Simulation summary

[the study of a defect (r²SCAN, against HSE06's band edges)] B₂CS [I4̄2d, tetragonal], Be_B: dopant formation energy ΔEf at EF = E_VBM + Eg/2 = 1.91 eV
[r²SCAN] Ba₂HfTaO₆ [P6₃/mmc, hexagonal], (101̄2)-oriented surface (remark: may be polar): γ_surf = 1.3 J/m2
[the study of adsorption in HSE06+D4 (starting from r²SCAN+rVV10's structures)] downeyite (SeO₂), (100)-oriented surface, slab: large: energy of adsorption of hydrogen from D4-corrected HSE06 = -0.25 eV
[r²SCAN+rVV10] elpasolite Cs2NaScBr6 [Fm-3m], (111) surface: γ_surf = 0.3 J/m2
[r²SCAN] NaLa₂Pt₃As₃ [R3̄c, rhombohedral]: V/N = 22 Å3/atom
[r²SCAN] CuAl2-type Zr₂Fe, no spin: ρ_calc = 7.10 g/cm³, cohesion energy = 5.29 eV per atom, Fermi-level density of states = 0.792 per eV per atom
[DD-r²SCANH with spin-orbit coupling] Li₃CuGa₂Al₂Ge₈N₁₆ [P1, triclinic]: DD-r²SCANH Eg(min. direct) − Eg(fundamental) = 0.00 eV
[r²SCAN] ZnSiTeO6 [P42nm]: electronic dielectric permittivity εel (r2SCAN meta-GGA) = 4.03
[HSE06+MBD-FI (on r²SCAN+rVV10's structures)] MgSnO₂(OH)₂ [C2/m, monoclinic], scheme: MBD-FI, parts: layers: E_exf (HSE06+MBD-FI) = 63.8 meV/Å^2
[r²SCAN] BaSc3Ru2Ge [I4/mmm]: net spin moment = 0.0 Bohr magnetons per atom
[r²SCAN] Sr₁₀As₂Se₇ [P2₁/c, monoclinic]: G = 25 GPa, elastic modulus = 62 GPa
[r²SCAN+rVV10] Ta₂Te₃ [C2/m, monoclinic]: V/N = 26 Å3/atom [lab value: volume 25.83 Å³/atom (diffraction)]